{"formula": "rhombohedral MnCuRb2Cl6", "sg": "R-3m, #166", "xc": "r2SCAN+U+rVV10", "highest magnetic moment on any atom [μ_B]": 4.34, "net magnetization [T]": 0.20, "spin polarization ratio at the Fermi energy (absolute value) [%]": 100, "energy of the lowest non-ferromagnetic order relative to the ferromagnetic state [meV per magnetic atom]": 19}
{"formula": "antipovite (Cu5O10P2)", "xc": "r2SCAN meta-GGA", "highest magnetic moment on any atom [μ_B]": 0.65, "net magnetization [T]": 0.00, "energy of the lowest non-ferromagnetic order relative to the ferromagnetic state [meV per magnetic atom]": -25}
{"formula": "CaNiRu", "sg": "Imma", "xc": "r2SCAN meta-GGA", "highest magnetic moment on any atom [μ_B]": 0.58, "net magnetization [T]": 0.19, "spin polarization ratio at the Fermi energy (absolute value) [%]": 38, "energy of the lowest non-ferromagnetic order relative to the ferromagnetic state [meV per magnetic atom]": 2.9}
{"formula": "Cs3K2Ni3F11", "sg": "P4mm", "xc": "r2SCAN+U", "highest magnetic moment on any atom [μ_B]": 1.74, "net magnetization [T]": 0.00, "energy of the lowest non-ferromagnetic order relative to the ferromagnetic state [meV per magnetic atom]": -44}
{"formula": "cubic Mn7YO12", "sg": "Im-3, #204", "xc": "r2SCAN meta-GGA", "highest magnetic moment on any atom [μ_B]": 3.43, "net magnetization [T]": 1.61, "spin polarization ratio at the Fermi energy (absolute value) [%]": 100}
{"formula": "monoclinic Mn3ReB4", "sg": "Pm, #6", "xc": "r2SCAN meta-GGA", "highest magnetic moment on any atom [μ_B]": 2.61, "net magnetization [T]": 1.26, "spin polarization ratio at the Fermi energy (absolute value) [%]": 10, "energy of the lowest non-ferromagnetic order relative to the ferromagnetic state [meV per magnetic atom]": 73.6}
{"formula": "monoclinic AuFeCs3O4", "sg": "C2/c, #15", "xc": "r2SCAN meta-GGA", "highest magnetic moment on any atom [μ_B]": 3.59, "net magnetization [T]": 0.00}
{"formula": "tetragonal CuK4O4", "sg": "I-42m, #121", "xc": "r2SCAN meta-GGA", "highest magnetic moment on any atom [μ_B]": 1.01, "net magnetization [T]": 0.00, "energy of the lowest non-ferromagnetic order relative to the ferromagnetic state [meV per magnetic atom]": -1}
{"formula": "tetragonal Ir4GdB4", "sg": "P4_2/n, #86", "xc": "DFT (PBE)", "highest magnetic moment on any atom [μ_B]": 6.89, "net magnetization [T]": 0.00, "spin polarization ratio at the Fermi energy (absolute value) [%]": 0.0}
{"formula": "Rb2HgVCl6", "sg": "P-3m1", "xc": "r2SCAN+U", "highest magnetic moment on any atom [μ_B]": 2.51, "net magnetization [T]": 0.00, "energy of the lowest non-ferromagnetic order relative to the ferromagnetic state [meV per magnetic atom]": -1}
{"formula": "orthorhombic PtCeSi2", "sg": "Cmcm, #63", "xc": "r2SCAN meta-GGA", "highest magnetic moment on any atom [μ_B]": 0.87, "net magnetization [T]": 0.00, "spin polarization ratio at the Fermi energy (absolute value) [%]": 0.0, "energy of the lowest non-ferromagnetic order relative to the ferromagnetic state [meV per magnetic atom]": -7, "expt.": "ordered moment = 0.45 μB (CeNiGe2-type orthorhombic, powder, for Ce, 0.3 K, neutron diffraction)"}
{"formula": "Fe2AlSi2", "sg": "Pcca", "xc": "r2SCAN meta-GGA", "highest magnetic moment on any atom [μ_B]": 1.38, "net magnetization [T]": 0.00, "spin polarization ratio at the Fermi energy (absolute value) [%]": 0.0}
{"formula": "monoclinic MnBeO3", "sg": "C2/m, #12", "xc": "r2SCAN+U", "highest magnetic moment on any atom [μ_B]": 2.52, "net magnetization [T]": 0.00, "energy of the lowest non-ferromagnetic order relative to the ferromagnetic state [meV per magnetic atom]": -5}
{"formula": "FeGaN2", "sg": "Pna21", "xc": "r2SCAN+rVV10", "highest magnetic moment on any atom [μ_B]": 3.39, "net magnetization [T]": 0.00, "energy of the lowest non-ferromagnetic order relative to the ferromagnetic state [meV per magnetic atom]": -526.9}
{"formula": "monoclinic Cr2YK3O6", "sg": "C2/m, #12", "xc": "r2SCAN+U", "remark": "the magnetic order is undecided", "highest magnetic moment on any atom [μ_B]": 2.52, "net magnetization [T]": 0.44, "energy of the lowest non-ferromagnetic order relative to the ferromagnetic state [meV per magnetic atom]": 0.0}
{"formula": "tetragonal RuCrSbO6", "sg": "P4_2nm, #102", "xc": "r2SCAN meta-GGA", "highest magnetic moment on any atom [μ_B]": 2.32, "net magnetization [T]": 0.12, "energy of the lowest non-ferromagnetic order relative to the ferromagnetic state [meV per magnetic atom]": -103}
{"formula": "monoclinic Cr3NaSe5", "sg": "Cm, #8", "xc": "DFT (PBE)", "highest magnetic moment on any atom [μ_B]": 2.89, "net magnetization [T]": 0.55, "energy of the lowest non-ferromagnetic order relative to the ferromagnetic state [meV per magnetic atom]": 1}
{"formula": "triclinic MnCuF4", "sg": "P-1, #2", "xc": "r2SCAN+U", "highest magnetic moment on any atom [μ_B]": 4.25, "net magnetization [T]": 0.68, "energy of the lowest non-ferromagnetic order relative to the ferromagnetic state [meV per magnetic atom]": -45}
{"formula": "orthorhombic VFe3O6", "sg": "Pna2_1, #33", "xc": "r2SCAN+U", "highest magnetic moment on any atom [μ_B]": 3.87, "net magnetization [T]": 0.33, "energy of the lowest non-ferromagnetic order relative to the ferromagnetic state [meV per magnetic atom]": -192}
{"formula": "triclinic Cr2NiS2Cl4", "sg": "P-1, #2", "xc": "r2SCAN+rVV10", "remark": "the magnetic order is undecided", "highest magnetic moment on any atom [μ_B]": 2.72, "net magnetization [T]": 0.26, "energy of the lowest non-ferromagnetic order relative to the ferromagnetic state [meV per magnetic atom]": -42.5}
{"formula": "monoclinic FeONBr3", "sg": "Cc, #9", "xc": "r2SCAN meta-GGA", "highest magnetic moment on any atom [μ_B]": 2.17, "net magnetization [T]": 0.00, "energy of the lowest non-ferromagnetic order relative to the ferromagnetic state [meV per magnetic atom]": -6.2}
{"formula": "CaBiMn2O6", "sg": "P21/m", "xc": "r2SCAN meta-GGA", "highest magnetic moment on any atom [μ_B]": 3.01, "net magnetization [T]": 0.74, "spin polarization ratio at the Fermi energy (absolute value) [%]": 100, "energy of the lowest non-ferromagnetic order relative to the ferromagnetic state [meV per magnetic atom]": 21}
{"formula": "tetragonal potassium hypochromate", "sg": "I-42m, #121", "xc": "DFT (PBE)", "highest magnetic moment on any atom [μ_B]": 0.71, "net magnetization [T]": 0.08, "spin polarization ratio at the Fermi energy (absolute value) [%]": 100, "energy of the lowest non-ferromagnetic order relative to the ferromagnetic state [meV per magnetic atom]": 2}
{"formula": "KAg(CO3)F", "sg": "Ima2", "xc": "r2SCAN meta-GGA", "highest magnetic moment on any atom [μ_B]": 0.29, "net magnetization [T]": 0.00, "energy of the lowest non-ferromagnetic order relative to the ferromagnetic state [meV per magnetic atom]": -20}
{"formula": "rhombohedral FeNaS2", "sg": "R-3m, #166", "xc": "r2SCAN meta-GGA", "highest magnetic moment on any atom [μ_B]": 3.79, "net magnetization [T]": 0.00, "energy of the lowest non-ferromagnetic order relative to the ferromagnetic state [meV per magnetic atom]": -92}
{"formula": "tetragonal Al3Fe3Mn2", "sg": "I4/mmm, #139", "xc": "r2SCAN meta-GGA", "remark": "the magnetic order is undecided", "highest magnetic moment on any atom [μ_B]": 2.83, "net magnetization [T]": 1.43, "spin polarization ratio at the Fermi energy (absolute value) [%]": 31, "energy of the lowest non-ferromagnetic order relative to the ferromagnetic state [meV per magnetic atom]": 3}
{"formula": "rhombohedral RuMnLa2O6", "sg": "R-3, #148", "xc": "r2SCAN+U", "highest magnetic moment on any atom [μ_B]": 4.04, "net magnetization [T]": 0.28, "energy of the lowest non-ferromagnetic order relative to the ferromagnetic state [meV per magnetic atom]": -83}
{"formula": "rhombohedral VMn2LiO6", "sg": "R3, #146", "xc": "r2SCAN+rVV10", "remark": "the magnetic order is undecided", "highest magnetic moment on any atom [μ_B]": 3.65, "net magnetization [T]": 0.25, "energy of the lowest non-ferromagnetic order relative to the ferromagnetic state [meV per magnetic atom]": -20}
{"formula": "monoclinic CrRbCl3", "sg": "C2/c, #15", "xc": "r2SCAN meta-GGA", "highest magnetic moment on any atom [μ_B]": 3.38, "net magnetization [T]": 0.00, "energy of the lowest non-ferromagnetic order relative to the ferromagnetic state [meV per magnetic atom]": -44}
{"formula": "tetragonal RuFe2Sr3O9", "sg": "P4/mmm, #123", "xc": "r2SCAN meta-GGA", "highest magnetic moment on any atom [μ_B]": 3.30, "net magnetization [T]": 0.72, "spin polarization ratio at the Fermi energy (absolute value) [%]": 22, "energy of the lowest non-ferromagnetic order relative to the ferromagnetic state [meV per magnetic atom]": 13}
{"formula": "triclinic MoWRbBr7", "sg": "P1, #1", "xc": "r2SCAN+rVV10", "highest magnetic moment on any atom [μ_B]": 1.65, "net magnetization [T]": 0.00}
{"formula": "orthorhombic barium ruthenate", "sg": "Cmcm, #63", "xc": "r2SCAN+rVV10", "highest magnetic moment on any atom [μ_B]": 0.98, "net magnetization [T]": 0.00, "energy of the lowest non-ferromagnetic order relative to the ferromagnetic state [meV per magnetic atom]": -161, "expt.": "BaRuO3 (3C cubic perovskite, Pm-3m): saturation moment per atom = 0.16 μB"}